DFT results

[HSEsol] KLi2Sb (Pmmn): theoretical E_g = 1.48 eV
[OFR2] AgPtSc₂ (P4/mmm, No. 123): mean atomic volume = 18.4 Å^3/atom
[MS2] Li₂RbSbBr₆ (R3̄, No. 148): theoretical lowest direct bandgap = 3.195 eV
[PET-MAD-S 1.6 (machine-learned potential)] MgCd2ZnS4 (P3m1): arithmetic mean of the Voigt and Reuss shear moduli = 19.21 GPa, Young's modulus (Voigt–Reuss–Hill average) = 52.23 GPa, C11 = 86.69 GPa, C12 = 49.91 GPa, C13 = 44.57 GPa, C33 = 107.3 GPa
[HSE06] SnZnAg₂S₄ (I4̄, No. 82), P = 4 GPa: mean atomic volume = 21.9 Å^3/atom
[PBEsol] Mg3Hg2Se3Te2 (Cm): mean atomic volume = 29.6 Å^3/atom
[r2SCAN] Ag₂Sr₂PAs (P6̄m2, No. 187), P = 1 GPa: mean atomic volume = 23.7 Å^3/atom
[HISS] Zn₂Au₂Pd (R3̄m, No. 166): theoretical E_g = 0.00 eV
[HSE06] InIr₂Sr₂Si (P4mm, No. 99): mean atomic volume = 24.4 Å^3/atom
[r2SCAN] PbNb2O6 (C2/m) (remark: doubtful): hole eff. mass (directional harmonic avg.) = 0.743 m₀
[PBEsol] Sr2MgAs2 (Cmc21): frequency of the highest optical mode at Γ in the computed cell = 281.6 cm⁻¹
[evGW0@r2SCAN] BaSiN₂ (I4̄2d, No. 122), (110)-plane biaxial strain: +0.8%: theoretical lowest direct bandgap = 3.715 eV [measured: unstrained BaSiN2 (Cmce): optical gap 4.1 eV (roughly, at an unstated temperature)]
[PBEsol] Na2PdC2 (P-3m1), -1.2% uniaxial strain along [0001]: mean atomic volume = 17.8 Å^3/atom
[PBEsol] Ga₂MgO₄ (Cmcm, No. 63) (remark: without LO-TO splitting): top zone-centre optical mode = 696 cm⁻¹ [measured: Ga2MgO4 (alloy, Fd-3m): highest zone-centre phonon 752.2 cm⁻¹ (Raman)]
[ωB97X] TaLaBa₂O₆ (C2/m, No. 12), P = 5 GPa: theoretical lowest direct bandgap = 10.41 eV
[r2SCAN] Lu₂YK₃Te₆ (C2/m, No. 12): ε_∞ (isotropic average) = 5.882, static refractive index n(0) averaged over directions = 2.425
[MS2] PtCaH₄ (Immm, No. 71) (remark: doubtful: it includes the strain energy of another functional's geometry): formation energy per atom = -0.47 eV atom⁻¹
[r2SCAN+rVV10] TaNiCu4 (F-43m): formation energy per atom = 0.04 eV atom⁻¹
[PBEsol] Ga₂Al₃La₆Ge (C2, No. 5): formation energy per atom = -0.52 eV atom⁻¹
[r2SCAN] Y₄SeO₃F₄ (I4mm, No. 107): formation energy per atom = -3.65 eV atom⁻¹
[HSE06] AlFe (Cmcm, No. 63): formation energy per atom = -0.08 eV atom⁻¹ [measured: AlFe (B2, Pm-3m): formation enthalpy -12.2 kcal/mol]
[PBEsol] NbNaSe₃ (R3̄, No. 148): formation energy per atom = -0.78 eV atom⁻¹
[HSE06] HfTi (Pmma, No. 51): theoretical E_g = 0.00 eV
[PBEsol+SOC] ZnVCaF₆ (P312, No. 149): maximum atom-resolved spin moment = 2.661 μ_B, highest atom-resolved orbital moment m_L in absolute value = 0.042 μ_B